First-principles data

compound & space group & system & functional & remark & result & experiment \\
\hline
CdZn₂Te₃ & C222₁, No. 20 & ε_biax = +2.25% in the (100) plane, all other strains zero & GGA-PBE & - & hole mass (harmonic mean over directions) 0.147 m_e; energy relative to the unstrained cell 7.738 meV/atom; mean in-plane stress, positive in tension 1.792 GPa & - \\
ScBN₂ & C2/m, No. 12 & - & MACE-MPA-0 (machine-learned potential) & doubtful: it includes the strain energy of another functional's geometry & energy of formation -1.13 eV/atom & - \\
2H-copper gallium oxide & - & ε_biax = +3% in the (0001) plane, all other strains zero & HSEsol & - & calculated band gap 1.86 eV & unstrained CuGaO2 (delafossite): optical gap 3.6 eV (direct absorption edge) \\
Sc₂InN₃ & Immm, No. 71 & - & GGA-PBEsol & - & lattice constant a 3.220 Å; lattice constant b 4.539 Å; lattice constant c 9.579 Å; density 5.853 g/cm³; mean distance to the nearest neighbour 2.225 Å & - \\
GeSi₃C₃Sn & R3m, No. 160 & -0.5% uniaxial strain parallel to [11̄00] & PET-OMAD-S (machine-learned potential) & - & volume 13.9 Å³/atom & - \\
CuGaCl4 & P2/m & - & PBE+D3(BJ) & - & volume 21.2 Å³/atom & CuGaCl4 (P-42c): volume 24.90 Å³/atom (288 K, diffraction) \\
Hg₂ZnTe₃ & C2, No. 5 & - & GGA-PBE & - & mean electron mass 0.23 m_e & - \\
YGa₅N₆ & C2/m, No. 12 & - & GGA-PBE & - & calculated band gap 0.98 eV & - \\
CdZnSSe & P3m1 & +2.4% biaxial strain in the (0001) plane & PBE+D4 & - & volume 24.9 Å³/atom & - \\
Pt₂InSb & Pmn2₁, No. 31 & - & GGA-PBEsol & - & calculated band gap 0.00 eV & - \\
δ-molybdenum mononitride & P6₃mc, No. 186 & +0.75% uniaxial strain parallel to [0001] & GGA-PBE & - & lattice constant a 5.732 Å; lattice constant c 5.715 Å; density 8.983 g/cm³; mean distance to the nearest neighbour 2.153 Å; shortest distance from N to its first shell of neighbours 2.137 Å; longest distance from N to its first shell of neighbours 2.235 Å & unstrained MoN (hexagonal): density 9.2 g/cm³ (298 K); unstrained MoN (hexagonal, P63mc): a = 5.725, c = 5.608 Å (superstructure cell with doubled axes) \\
KI & Pm-3m & +0.8% biaxial strain in the (110) plane & GGA-PBEsol & - & lowest optical phonon at the zone centre (negative if imaginary) 69.31 cm⁻¹; mean electronic relative permittivity 3.376; long-wavelength refractive index (mean over directions) 1.837 & unstrained KI (Fm-3m): electronic permittivity 2.62; unstrained KI (cubic, Fm-3m): refractive index 1.6664 (at 589 nm) \\
GaSb & F-43m & on the lattice of InSb & PET-OMAD-S (machine-learned potential) & - & bulk modulus 23 GPa & unstrained GaSb (zincblende, F-43m): bulk modulus 56 GPa \\
HfZrWN₃ & P3m1, No. 156 & - & DFT-LDA & doubtful: it includes the strain energy of another functional's geometry & energy of formation -1.53 eV/atom & - \\
RuCoAl₂ & Fm3̄m, No. 225 & - & GGA-PBEsol & - & density of states within about 0.2 eV of the Fermi level 0.515 states/eV per atom; mean Fermi velocity 4.673 10⁵ m/s; shear modulus (Hill average) 120.0 GPa; Young's modulus (Hill average) 301.4 GPa; elastic constant C11 344.3 GPa; elastic constant C12 136.6 GPa & - \\
Ba₂ZrTiO₆ & P4/mmm, No. 123 & - & MACE-MPA-0 (machine-learned potential) & - & volume 14.2 Å³/atom & - \\
Fe₂OSe & R3̄m, No. 166 & - & GGA-PBEsol & - & density of states within about 0.2 eV of the Fermi level 0.910 states/eV per atom; mean Fermi velocity 2.352 10⁵ m/s; spin polarisation near the Fermi level -38.84 %; largest spin moment on one atom 2.814 μB & - \\
Cu₂InAlO₄ & P3̄m1, No. 164 & under an applied pressure of 1.5 GPa & SevenNet-l3i5+D3(BJ) (machine-learned potential) & - & volume 11.7 Å³/atom & - \\
GaB₅N₅P & P3m1, No. 156 & - & PBE+D3(BJ) & - & volume 9.3 Å³/atom & - \\
SnZrO₃ & R3m, No. 160 & (0001) biaxial strain, ε = +1% & GGA-PBEsol & - & lowest optical phonon at the zone centre (negative if imaginary) 134.0 cm⁻¹; mean electronic relative permittivity 6.003; long-wavelength refractive index (mean over directions) 2.450; birefringence (extraordinary less ordinary index) -0.105 & - \\
FeNiP₂S₆ & C2, No. 5 & - & vdW-DF-cx & - & volume 18.4 Å³/atom & - \\
cubic cadmium(II) sulfide & F4̄3m, No. 216 & - & HSE & - & calculated band gap 1.87 eV & band gap 2.42 eV (sphalerite, 298 K) \\
LiAgO & P-42m & - & GGA-PBE & - & hole mass (harmonic mean over directions) 0.911 m_e & - \\
InAl₂Sb₃ & Imm2, No. 44 & - & PET-OMAD-S (machine-learned potential) & - & shear modulus (Hill average) 24.29 GPa; Young's modulus (Hill average) 61.85 GPa & - \\